MgHf2C [No. 160]
functional: DFT (PBEsol)
remark: without LO-TO splitting
top optical phonon: 612 cm⁻¹

NiSnF6 [No. 148], -1% [0001] uniaxial strain
functional: HSE06 hybrid DFT
volume: 14 Å³ per atom
lab value: unstrained NiSnF6 (R-3): volume 13.18 Å³/atom (diffraction)

Li2SrSnTe2Se2 [No. 42]
functional: DFT-LDA
energy of mixing from Li2SrSnSe4 and Li2SrSnTe4 in the I-42m structure: 11.29 meV/atom

PtAg3 [No. 221]
functional: HISS
lowest optical phonon at the zone centre (negative if imaginary): 113.2 cm⁻¹

K2Mg2SbP [No. 99], 1/1 superlattice
functional: r2SCAN meta-GGA
volume: 28 Å³ per atom

lithium tetrathiophosphate [No. 215]
functional: revTPSS
volume: 27 Å³ per atom

AgCd2InO4 [I-42m]
functional: SevenNet-0+D3(BJ) (machine-learned potential)
volume: 17 Å³ per atom

La2Br4ICl [No. 38], at 2 gigapascals
functional: r2SCAN meta-GGA
static permittivity: 9

tetragonal palladous oxide, +2% [001] uniaxial strain
functional: r2SCAN0
energy relative to the unstrained cell: 4.314 meV/atom
uniaxial stress, positive in tension: 5.429 GPa

AuCu2In [No. 123]
functional: DFT (PBEsol)
bulk modulus: 137 GPa

ZrPdZnIn [No. 44]
functional: BEEF-vdW
density of states within about 0.4 eV of the Fermi level: 0.385 states/eV per atom

WNi3 [No. 194]
functional: HSE06 hybrid DFT
density of states within about 0.2 eV of the Fermi level: 0.523 states/eV per atom
shear modulus (Hill average): 108.8 GPa
Young's modulus (Hill average): 286.7 GPa
elastic constant C11: 434.6 GPa
elastic constant C12: 209.5 GPa
elastic constant C13: 146.3 GPa